[r2SCAN+rVV10] wurtzite HgS: average volume per atom = 25.6 Å³/atom; vs expt.: HgS (F-43m): volume 25.05 Å³/atom (diffraction)
[HSE06] chalcopyrite-type CuPN₂, temperature: 300: lattice thermal conductivity along the c axis at 300 K (BTE, HSE06) = 21.44 W/(m·K)
[r2SCAN] YSc₂ON₂ (No. 156): average volume per atom = 12.2 Å³/atom
[Boltzmann equation in r2SCAN+rVV10] Au2SbAsTe2 (Cc), temperature: 300: BTE-calculated mean phonon thermal conductivity κph at 300 K using the r²SCAN functional = 2.59 W/(m·K), minimum over directions of the lattice thermal conductivity κl at 300 K from r2SCAN Boltzmann transport = 1.49 W/(m·K), ratio of κL in the most conductive direction to that in the least conductive at 300 K (Boltzmann transport, r²SCAN) = 2.29, mean fractional phonon linewidth at T = 300 K from r²SCAN Boltzmann transport calculations = 1.10 %, relative coherence contribution to the lattice thermal conductivity at 300 K (BTE, r2SCAN) = 2.00 %
[HSE06] sodium tin fluoride (NaSnF₃) (No. 62): maximum phonon frequency ω_max at Γ (HSE06, no NAC) = 455 1/cm
[PBEsol] scandium beryllium boride (ScBeB) (No. 194): calculated band gap Eg = 0.00 eV
[r2SCAN] Y₃SiSe₂ (No. 71): average volume per atom = 24.5 Å³/atom
[r2SCAN+rVV10] potassium hafnium rhenium oxide (K₂HfReO₆) (No. 225): net magnetization = 0.00 μB/atom